How well do first-principles methods describe β-KSbP2Se6?

Volume
- calculated, DFT (PBE): 29.98 Å³/atom
- expt.: 27.52 Å³/atom (diffraction)